With DSH, we obtain for the V_S^0 defect (site 1 of 2) in rhombohedral Cd6S4SeTe in No. 146 (24-atom cell) a computed width of the largest electronic gap close to EF of 2.210 eV and a computed gap between the highest occupied and lowest unoccupied levels of 2.210 eV.
With DFT-PBEsol, we obtain for trigonal Al4Ga3InN8 in No. 156 a computed width of the largest electronic gap close to EF of 1.324 eV and a computed gap between the highest occupied and lowest unoccupied levels of 1.324 eV.
In the lab, YBiO3 (defective fluorite-type cubic, Fm-3m) shows a smallest direct gap of 3.6 eV (film, spectroscopic ellipsometry and optical transmission). Calculations on Br substituting for O in YBiO3 in R3c (8.33% Br) with vdW-DF-cx yield a computed width of the largest electronic gap close to EF of 1.802 eV and a computed gap between the highest occupied and lowest unoccupied levels of 0.175 eV.
With DFT-r2SCAN, we obtain for a neutral Sb interstitial in LaMnSbO6 in P312 (27-atom cell) a computed width of the largest electronic gap close to EF of 1.568 eV and a computed gap between the highest occupied and lowest unoccupied levels of 0.000 eV.
Measurements on MgO2 (Pa-3) find an optical gap of 4.41 eV (nanostructure, UV-Vis absorption). Calculations on the Ag_Mg defect in cubic MgO2 (magnesium peroxide) in No. 205 (1 in 16) with DFT-r2SCAN yield a computed width of the largest electronic gap close to EF of 3.120 eV and a computed gap between the highest occupied and lowest unoccupied levels of 0.000 eV.
With DFT-HSE06, we obtain for the Hf_Ti defect in tetragonal Ag4Te4Ti in No. 121 (1 in 4) a computed width of the largest electronic gap close to EF of 1.656 eV and a computed gap between the highest occupied and lowest unoccupied levels of 1.656 eV.
Calculations on orthorhombic I4Na2Pb in No. 65 with GW (G₀W₀@r2SCAN) yield a computed width of the largest electronic gap close to EF of 4.227 eV and a computed gap between the highest occupied and lowest unoccupied levels of 4.227 eV.
Calculations on monoclinic AsFrSe3 in No. 4 with DFT-r2SCAN yield a computed width of the largest electronic gap close to EF of 1.710 eV and a computed gap between the highest occupied and lowest unoccupied levels of 1.710 eV.
Calculations on rhombohedral Pb2STe in No. 166 with DFT (LDA) yield a computed width of the largest electronic gap close to EF of 0.536 eV and a computed gap between the highest occupied and lowest unoccupied levels of 0.536 eV.
With DFT-HSE06, we obtain for a neutral H interstitial in K3NiO2 in P41212 (24-atom cell) (remark: doubtful) a computed width of the largest electronic gap close to EF of 2.586 eV.
Calculations on the Li_Zn defect in tetragonal N4Ta2Zn in No. 141 (1 in 4) with OFR2 yield a computed width of the largest electronic gap close to EF of 0.322 eV and a computed gap between the highest occupied and lowest unoccupied levels of 0.000 eV.
Calculations on the V_Ge^0 defect (next to 1 S and 5 Te) in triclinic Ge6SSeTe4 in No. 1 (24-atom cell) with DFT-r2SCAN yield a computed width of the largest electronic gap close to EF of 0.845 eV and a computed gap between the highest occupied and lowest unoccupied levels of 0.000 eV.
Calculations on the Sb_Si defect in hexagonal N8Si3Sn3 in No. 174 (1 in 6) with DFT-HSE06 yield a computed width of the largest electronic gap close to EF of 1.674 eV and a computed gap between the highest occupied and lowest unoccupied levels of 0.000 eV.
Calculations on a neutral Te interstitial in Zn5Se3Te2 in R3m (40-atom cell) with DFT-HSE06 yield a computed width of the largest electronic gap close to EF of 1.645 eV and a computed gap between the highest occupied and lowest unoccupied levels of 1.645 eV.
Calculations on Sc4In3N7 in Imm2 with DFT-HSE06 yield a computed width of the largest electronic gap close to EF of 2.211 eV and a computed gap between the highest occupied and lowest unoccupied levels of 2.211 eV.
With r2SCAN+D3(BJ), we obtain for the O_i^0 defect in monoclinic AlGa2In3Sb6 in No. 3 (24-atom cell) a computed width of the largest electronic gap close to EF of 0.490 eV and a computed gap between the highest occupied and lowest unoccupied levels of 0.490 eV.
In experiments on undoped ScVO4 (I41/amd), the optical gap is 3.49 eV (77 K, lowest band of the luminescence excitation spectrum). Calculations on the Nb_Sc defect in scheelite-type scandium vanadate (1 in 8) with SCAN+rVV10 (remark: doubtful) yield a computed width of the largest electronic gap close to EF of 1.896 eV.
Measurements on GeO2 (rutile, P42/mnm) find a band gap of 4.68 eV. Calculations on tetragonal GeO2 (germanium oxide) in No. 87 with DFT-HSE06 yield a computed width of the largest electronic gap close to EF of 4.972 eV and a computed gap between the highest occupied and lowest unoccupied levels of 4.972 eV.
Calculations on M'-type lutetium tantalate with DFT-HSE06 yield a computed width of the largest electronic gap close to EF of 5.678 eV and a computed gap between the highest occupied and lowest unoccupied levels of 5.678 eV.
With r2SCAN+D4, we obtain for the Te_S defect (6-fold site) in orthorhombic CuInS3Sr in No. 63 (1 in 18) a computed width of the largest electronic gap close to EF of 0.691 eV and a computed gap between the highest occupied and lowest unoccupied levels of 0.691 eV.
With MS-PBEl, we obtain for the Ge_P defect in orthorhombic AlAs2Ga3P2 in No. 35 (1 in 8) a computed width of the largest electronic gap close to EF of 1.304 eV and a computed gap between the highest occupied and lowest unoccupied levels of 0.000 eV.
Calculations on Si substituting for Sb (site 2 of 7) in InAl6Sb7 in R3m (3.57% Si) with MS-B86bl yield a computed width of the largest electronic gap close to EF of 1.139 eV and a computed gap between the highest occupied and lowest unoccupied levels of 0.000 eV.
Calculations on the Ge_Si^0 defect (next to 1 Ge and 3 Sn) in triclinic Ge3Si6Sn5 in No. 1 (28-atom cell) with r2SCANh yield a computed width of the largest electronic gap close to EF of 0.623 eV and a computed gap between the highest occupied and lowest unoccupied levels of 0.623 eV.
Measurements on undoped CdSiP2 (I-42d) find a band gap of 2.2 eV. With r2SCAN+rVV10+SOC, we obtain for the Fe_Si defect in tetragonal CdSiP2 (cadmium silicon phosphide) in No. 122 (1 in 8) a computed width of the largest electronic gap close to EF of 0.433 eV and a computed gap between the highest occupied and lowest unoccupied levels of 0.433 eV.